Simulation summary

When unstrained BN (F-43m) is measured, the volume is 5.91 Å³/atom (diffraction).
Q: What does HSE give for cubic boron nitride (uniaxially strained by +2.4% along [001])?
A: The atomic volume is 6 Å^3/atom.